Simulation summary

formula & space group & system & theory & remark & result & measured \\
\hline
HfTaW2Si2 & Fmm2 & - & mBEEF & - & DOS near EF (about ±0.4 eV) 0.653 states/eV per atom & - \\
A15 Mo3Sn & Pm-3n & Ga at the Mo position, 1 out of 24 & TM & - & DOS near EF (about ±0.4 eV) 0.594 states/eV per atom & - \\
Y3AuZn2 & P-3m1 & Ni substituting for Au, 1 in 6 & r²SCAN & - & DOS near EF (about ±0.4 eV) 0.654 states/eV per atom & - \\
TaW3Se5Te3 & P3m1 & neutral Se-site vacancy (site 2 of 5), 48-atom supercell & r2SCAN+rVV10 & doubtful: the cells may differ in a second way, such as a distortion that only some of them made, so their differences needn't come from the stated change & DOS near EF (about ±0.4 eV) 0.257 states/eV per atom & - \\
Ba2RuIrGa6 & Fm-3m & Hg substituting for Ga, 1 in 24 & PBEsol & - & DOS near EF (about ±0.4 eV) 0.397 states/eV per atom & - \\
1T-zirconium(IV) telluride & P-3m1 & Pb at the Zr position, doped with 5.56% lead & LDA & - & DOS near EF (about ±0.4 eV) 0.339 states/eV per atom & - \\
Hf3NbCN2 & Imm2 & - & r2SCAN-L & - & DOS near EF (about ±0.4 eV) 0.454 states/eV per atom & - \\
MnMo11Ru4C8N8 & P3m1 & - & r²SCAN & - & DOS near EF (about ±0.4 eV) 0.533 states/eV per atom & - \\
MgPt2In & P4/mmm & Zn substituting for In, 1 in 8 & AM05 & - & DOS near EF (about ±0.4 eV) 0.278 states/eV per atom & - \\
Pt2S2SeTe & Cm & neutral Se-on-Te antisite (site 2 of 2), 36-atom cell & N12 & - & DOS near EF (about ±0.4 eV) 0.211 states/eV per atom & - \\
In5Al & Cmmm & - & HSE06 & doubtful & DOS near EF (about ±0.4 eV) 0.423 states/eV per atom & - \\
La2Pt4Al3Si & P-4m2 & Au substituting for Pt (site 1 of 3), 1 in 16 & r2SCAN+rVV10 & - & DOS near EF (about ±0.4 eV) 0.551 states/eV per atom & - \\
Ge4SiC & I-4m2 & - & MVS & - & DOS near EF (about ±0.4 eV) 0.034 states/eV per atom & - \\
Cr3WMo2C6 & P3m1 & Mn at the Cr position (site 2 of 3), doped with 8.33% manganese & TM & - & DOS near EF (about ±0.4 eV) 0.287 states/eV per atom & - \\
TaPtSe2Te2 & P-3m1 & neutral Se vacancy, 24-atom cell & r2SCAN+rVV10 & - & DOS near EF (about ±0.4 eV) 0.460 states/eV per atom & - \\
Au3F8 & P21/c & - & OFR2 & - & DOS near EF (about ±0.4 eV) 0.259 states/eV per atom & - \\
Y4C5 & Pbam & Ge at the C position (site 3 of 3), 1 out of 20 & HSEsol & - & DOS near EF (about ±0.4 eV) 0.232 states/eV per atom & - \\
Fe3Sn & P63/mmc & - & OFR2 & - & DOS near EF (about ±0.4 eV) 0.603 states/eV per atom; electron spin polarization in an energy window around EF -11.38 %; maximum site-projected spin moment 2.346 Bohr magnetons & ordered moment 2.2 μB (for Fe, saturation magnetisation) \\
D019 Ti3Sn & P63/mmc & V substituting for Sn, 1 in 6 & rMS-RPBEl & - & DOS near EF (about ±0.4 eV) 1.132 states/eV per atom & - \\
niobium disilicide (NbSi2) & P3112 & neutral Nb-site vacancy, 27-atom supercell & r2SCAN+rVV10 & - & DOS near EF (about ±0.4 eV) 0.307 states/eV per atom & - \\
MgAgZn2 & I-4m2 & - & TM & - & DOS near EF (about ±0.4 eV) 0.251 states/eV per atom & - \\
YScZn6 & P4/mmm & Au at the Zn position (next to 2 Sc, 2 Y and 10 Zn), 1 out of 24 & PBEsol & - & DOS near EF (about ±0.4 eV) 0.281 states/eV per atom & - \\
MgCuSb & Pnma & Pd at the Cu position, 1 out of 8 & PBEsol & - & DOS near EF (about ±0.4 eV) 0.184 states/eV per atom & - \\
Co4ZnGa3 & P4/mmm & neutral Ga-on-Co antisite (next to 4 Ga and 4 Zn), 32-atom cell & PBEsol & - & DOS near EF (about ±0.4 eV) 0.574 states/eV per atom; electron spin polarization in an energy window around EF 2.01 %; maximum site-projected spin moment 0.239 Bohr magnetons & - \\
Sc4Rh7Ge6 & Im-3m & Mg at the Sc position, 1 out of 8 & r2SCAN-L & - & DOS near EF (about ±0.4 eV) 0.417 states/eV per atom & - \\
Ti5Sn3 & P63/mcm & Bi substituting for Sn, 1 in 12 & PBEsol & - & DOS near EF (about ±0.4 eV) 0.950 states/eV per atom & - \\
beta-tungsten diphosphide & - & - & PBEsol+SOC & - & DOS near EF (about ±0.4 eV) 0.194 states/eV per atom & - \\
Hf2GaC & R3m & neutral Hf vacancy (site 2 of 2), 28-atom cell & LAK & - & DOS near EF (about ±0.4 eV) 0.378 states/eV per atom & - \\
HfTa5C6 & P-3m1 & Sc at the Hf position, 1 out of 4 & r2SCAN+SOC & - & DOS near EF (about ±0.4 eV) 0.287 states/eV per atom & - \\
Ta2Nb5Pd & I4/mmm & neutral Ta-on-Pd antisite, 32-atom supercell & r2SCAN+SOC & - & DOS near EF (about ±0.4 eV) 1.041 states/eV per atom & - \\
Ag2Zn3Al2 & C2/m & Cd at the Al position, 1 out of 8 & PBEsol+D3(BJ) & - & DOS near EF (about ±0.4 eV) 0.323 states/eV per atom & - \\
ZrW4O12 & I4/mmm & - & vdW-DF2 & - & DOS near EF (about ±0.4 eV) 0.329 states/eV per atom & - \\